With PBEsol, we obtain for V2O (P-3m1) a resistivity–mean free path product in the basal plane of 9.106 10⁻¹⁶ Ω m² and a (ρλ)_c of 36.21 10⁻¹⁶ Ω m².

With r2SCAN, we obtain for Cd4Se3S (Amm2) (remark: doubtful) an orientationally averaged electronic relative permittivity εr,∞ of 5.854 and a n_avg (long-wavelength limit, mean over directions) of 2.420. Experiment gives CdSe0.75S0.25 (alloy, P63mc) a refractive index of 2.38 (film, transmission).

Calculations on Na2Rb2SSe (P4mm) with PBEsol yield an average volume per atom of 31.5 Å³/atom.

Calculations on Hg4S3Se (R3m) with PBEsol (remark: metallic, and in good metals electrons carry most of the heat; the lattice part leaves out scattering by electrons, so may be too high) yield a lowest ω_opt(Γ) (< 0 if imaginary) of 19.09 cm^-1, an average lattice thermal conductivity at 300 K of 0.926 W/m-K, a phonon thermal conductivity κph in the plane normal to c at 300 K of 0.974 W/m-K and an isotropic average of the lattice thermal conductivity tensor at 300 K in the absence of isotopic disorder of 0.929 W/m-K.

With HSE06, we obtain for PdTl2F6 (Fm-3m) a calculated minimum direct energy gap of 2.983 eV.

With HSE06, we obtain for InSnSb2 (Cmmm) (same cell size and shape as AuSnSb2) (remark: without LO-TO splitting) a top zone-centre optical mode of 149 cm^-1.

With HSE06+BSE, we obtain for Na2InPS4 (I-42m) a BSE refractive index at 589 nm of 2.741.

Calculations on MgVGe (P4/nmm) (at 4 GPa) with WC yield an electronic density of states near the Fermi level (within about 0.2 eV) of 0.522 states/eV per atom.

Calculations on Na2HgSe2 (I4/mmm) (under biaxial strain of -0.8% in the (001) plane) with PBEsol yield an orientationally averaged electronic relative permittivity εr,∞ of 4.686 and a n_avg (long-wavelength limit, mean over directions) of 2.165.

With PBEsol, we obtain for Fr3OI (P63/mmc) an electron effective mass of 0.24 m₀.

Calculations on germanium disulphide (GeS2) (Pna21) with r2SCAN yield an orientationally averaged electronic relative permittivity εr,∞ of 5.467 and a n_avg (long-wavelength limit, mean over directions) of 2.338. When GeS2 (amorphous) is measured, the refractive index is 2.1635 (at 532 nm).

With vdW-DF-cx, we obtain for MgY2GeN4 (I-42m) a calculated minimum direct energy gap of 1.973 eV.

With PBEsol, we obtain for B4N3P (Cm) (under biaxial strain of -1% in the (001) plane) an average volume per atom of 7.1 Å³/atom.

With r2SCAN, we obtain for germanium(IV) oxide (GeO2) (Pna21) (-1% strain applied along the [100] axis) an a-axis lattice constant of 5.095 angstrom, a cell parameter along the b axis of 7.140 angstrom, a lattice parameter c of 5.054 angstrom, a ρ_calc of 3.780 g/cm³ and a mean lateral strain ε_lat of 0.187 %. Experimentally, unstrained GeO2 (rutile, P42/mnm) has a density of 6.2777 g/cm³ (298 K, X-ray density).

With HSE06+D3(BJ), we obtain for Sn2GeSSe5 (P3m1) (under +1.8% shear between [11-20] and [1-100]) a calculated minimum direct energy gap of 1.019 eV, a strain energy of 0.956 meV/atom and a shear stress of 0.746 GPa.

Calculations on RuNi3Al4 (Im-3m) with r2SCAN yield an electronic density of states near the Fermi level (within about 0.2 eV) of 0.449 states/eV per atom.